ordered W0.125Mo0.875N (Cm, monoclinic), biaxial ε∥ = -3%, (010) plane | DFT-PBE | average DOS within approximately ±0.4 eV of the Fermi level: 0.404 states/eV per atom | energy relative to the unstrained structure: 40.50 meV per atom | mean in-plane normal stress in the tension-positive convention: -20.87 GPa
Sr2Hf2O5Te (I422), at 6 GPa | PET-MAD-S 1.6 (machine-learned potential) | V/N: 15.8 Å³ per atom
wurtzite indium arsenide (P63mc, hexagonal) | DFT-PBE | V/N: 29.6 Å³ per atom; vs measured: InAs (F-43m): volume 27.79 Å³/atom (diffraction)
titanium (Fm-3m, cubic) | rSCAN | V/N: 17.2 Å³ per atom; vs measured: Ti (P63/mmc): volume 17.64 Å³/atom (diffraction)
ZrHfCu2 (Pmma), at 4 GPa | DFT-PBE | a-axis length: 4.098 Å | lattice parameter b: 3.179 Å | unit-cell edge length c: 10.35 Å | density: 9.770 g/cm³ | average distance from each atom to its closest neighbor: 2.626 Å | smallest first-neighbour distance of hafnium: 2.728 Å
Ag (Fm-3m) | PET-OMAD-S (machine-learned potential) | incompressibility: 112 GPa; vs measured: bulk modulus 104 GPa (fcc)
cubic Laves phase GdNi2 | DFT-PBEsol | density: 10.29 g/cm³ | average distance from each atom to its closest neighbor: 2.646 Å | a-axis length: 7.078 Å | mean bond length between the Ni site and its 6 nearest neighbours: 2.502 Å; vs measured: a = 7.206 Å
HfSnS2Se2, two-dimensional structure | DFT (LDA) | formation energy: -0.84 eV per atom
HfZrSi2O8 (P2, monoclinic) | DFT-r2SCAN | formation energy: -3.18 eV per atom
Ba2ZrTiO6 (P4/mmm), +2.25% shear strain between [001] and [100] | DFT-PBE | electron effective mass m*: 0.57 m_e
rock-salt strontium selenide | HSE06@PBE | calculated band-gap energy: 3.17 eV; vs measured: band gap 3.81 eV (NaCl type, single crystal, 2 K, indirect, X conduction band to Gamma valence band)
orthorhombic tridymite (silica) (C2221, orthorhombic), uniaxial strain ∥ [010]: +2%, transverse dimensions constant | PBE+D3 (remark: doubtful) | hole effective mass (harmonic mean over directions): 2.629 m_e
MnFePtNi (Cmmm, orthorhombic) | LDA (VWN) | average DOS within approximately ±0.2 eV of the Fermi level: 1.594 states/eV per atom | spin polarization near the Fermi level: 11.68 % | largest single-site spin moment (m_max): 2.605 μ_B
ordered InCl0.75Br0.25 (P4/mmm, tetragonal) | HSEsol | calculated minimum direct band gap: 1.321 eV
ordered Zr0.75Ti0.25O2 (Amm2, orthorhombic), under uniaxial strain of -1.5% in the [100] direction | DFT-PBE | V/N: 11.2 Å³ per atom
Pb6SSe2Te3 (C2/m, monoclinic), biaxial ε∥ = +1.2%, (001) plane | DFT (LDA) | calculated band-gap energy: 0.35 eV
CoPtNiSi6 (P3m1, trigonal) | DFT-r2SCAN | formation energy: -0.41 eV per atom
ordered CdS0.5Se0.5 (P4/mmm, tetragonal) | PBE+D3 (remark: doubtful) | average DOS within approximately ±0.2 eV of the Fermi level: 0.099 states/eV per atom
HfWO5 (Pmn21) | LAK (remark: doubtful: it includes the strain energy of another functional's geometry) | formation energy: -2.93 eV per atom
V2PBr (Amm2, orthorhombic), P = 10 GPa | DFT-PBE (remark: doubtful) | a-axis length: 6.576 Å | unit-cell edge length c: 5.518 Å | average distance from each atom to its closest neighbor: 2.394 Å | smallest first-neighbour distance of phosphorus: 2.320 Å | longest P–X distance (X = first-shell neighbor): 2.333 Å | relative volume change: -19.82 %
Ni2Au2CdGe (P-6m2, hexagonal) | DFT-PBE | formation energy: 0.02 eV per atom
InGa3TeSe3 (P3m1, trigonal), biaxial ε∥ = -0.75%, (0001) plane | PBE+D3(BJ) | wavenumber of the lowest-lying optical phonon at the Brillouin zone centre (negative if imaginary): 18.53 cm-1
HfZrN (Cmmm, orthorhombic), biaxial ε∥ = -2.4%, (100) plane | MACE-MPA-0 (machine-learned potential) | V/N: 15.4 Å³ per atom
CrGaF5 (Immm, orthorhombic) | DFT-PBEsol | a-axis length: 3.748 Å | lattice parameter b: 6.269 Å | unit-cell edge length c: 7.642 Å | density: 4.008 g/cm³ | average distance from each atom to its closest neighbor: 1.896 Å | smallest first-neighbour distance of gallium: 1.874 Å